Computed values

Calculations on ZrCuSiAs-type LaMnAsO (P4/nmm) (at 4 GPa) with PBEsol yield a volume per atom of 17.1 Å³/atom. With PBE, we obtain for L12 FePd3 (Pm-3m) (+1.6% biaxial strain in the (110) plane) a volume per atom of 15.0 Å³/atom. Calculations on MgZn4O5 (R3m) (+2% biaxial strain in the (10-10) plane) with PBEsol yield a volume per atom of 12.1 Å³/atom. With LDA, we obtain for Si3GeSn2 (Imm2) (under uniaxial strain of +1.6% in the [001] direction) a volume per atom of 24.3 Å³/atom. With SevenNet-0+D3(BJ) (machine-learned potential), we obtain for BaAl2ZrO6 (R32) a volume per atom of 10.9 Å³/atom. Calculations on WMoO6 (Fm-3m) with MACE-MPA-0 (machine-learned potential) yield a volume per atom of 14.3 Å³/atom. Calculations on WMoB4 (P-3m1) (ordered P-3m1 structure with 0% unlike-atom pairs) with MACE-MPA-0 (machine-learned potential) yield a volume per atom of 9.3 Å³/atom. With PET-OMat-S (machine-learned potential), we obtain for RuPtNi2Ge4 (Pm) a volume per atom of 14.8 Å³/atom. Calculations on In6Ga2Te7S (Amm2) with PET-OMat-S (machine-learned potential) yield a volume per atom of 31.8 Å³/atom. As measured, unstrained Mo3Os (Pm-3n) has a volume of 15.34 Å³/atom (diffraction). With PET-OMat-S (machine-learned potential), we obtain for A15 Mo3Os (Pm-3n) (biaxially strained by +1.2% in the (001) plane) a volume per atom of 15.7 Å³/atom. Calculations on CrTiCN (P4/mmm) with LDA (remark: not the ground state) yield a volume per atom of 8.8 Å³/atom. Calculations on In3P2As (Cc) with PBEsol yield a volume per atom of 26.3 Å³/atom. Calculations on Na2CaH2Cl2 (P4/mmm) with PBE+D3(BJ) yield a volume per atom of 22.5 Å³/atom. As measured, BaPtGe (P213) has a volume of 25.59 Å³/atom (diffraction). Calculations on BaPtGe (P-6m2) with PBEsol yield a volume per atom of 25.7 Å³/atom. With PET-OMat-S (machine-learned potential), we obtain for Pb2SeTe (C2/m) (R-3m order) a volume per atom of 32.6 Å³/atom. With PBEsol, we obtain for ZrRuN2 (P-3m1) a volume per atom of 10.8 Å³/atom. Calculations on WMoTe4 (P-6m2) (under 4 GPa) with rev-vdW-DF2 yield a volume per atom of 23.7 Å³/atom. Experimentally, unstrained FeRh (Pm-3m) has a volume of 13.41 Å³/atom (diffraction). With PBEsol, we obtain for B2 iron rhodium (biaxially strained by -4.5% in the (001) plane) a volume per atom of 12.9 Å³/atom. As measured, unstrained Ba3Al2Si2 (Immm) has a volume of 29.86 Å³/atom (diffraction). Calculations on Ba3Al2Si2 (Immm) (biaxially strained by -3% in the (100) plane) with r2SCAN yield a volume per atom of 30.0 Å³/atom. Calculations on ZnSnO2 (P4/nmm) with rev-vdW-DF2 yield a volume per atom of 17.1 Å³/atom. Calculations on Au2CuSn3 (R-3c) (under 3 GPa) with r2SCAN yield a volume per atom of 21.0 Å³/atom. With LDA, we obtain for Heusler TiNi2In (biaxially strained by +0.75% in the (001) plane) a volume per atom of 13.5 Å³/atom. With PBEsol, we obtain for Ba2SrHf3O9 (P4/mmm) a volume per atom of 14.1 Å³/atom. With PET-MAD-S 1.6 (machine-learned potential), we obtain for AuInO2 (R-3m) (under uniaxial strain of -1% in the [11-20] direction) a volume per atom of 14.7 Å³/atom. With PBEsol, we obtain for MgZnSi2O6 (R3) (under uniaxial strain of -3.6% in the [11-20] direction) a volume per atom of 8.8 Å³/atom. With PBEsol, we obtain for InAl3O6 (Cm) a volume per atom of 10.6 Å³/atom. Calculations on Mg2CdZnO4 (P4/mmm) (biaxially strained by -1% in the (110) plane) with PBE yield a volume per atom of 11.0 Å³/atom. Calculations on Dy2Co3Zn3Ge3 (P-62m) with PBE yield a volume per atom of 16.2 Å³/atom. Calculations on ScPb2NbO6 (Amm2) (biaxially strained by -1% in the (001) plane) with MACE-MPA-0 (machine-learned potential) yield a volume per atom of 14.4 Å³/atom. Calculations on RuFe3C4 (R3) (biaxially strained by -2.25% in the (11-20) plane) with PET-OMAD-S (machine-learned potential) yield a volume per atom of 8.3 Å³/atom. With PET-MAD-S 1.6 (machine-learned potential), we obtain for LuReNiAl (F-43m) (biaxially strained by +1.2% in the (001) plane) a volume per atom of 15.8 Å³/atom. Calculations on InGaO2 (P63/mmc) with PBE yield a volume per atom of 13.2 Å³/atom.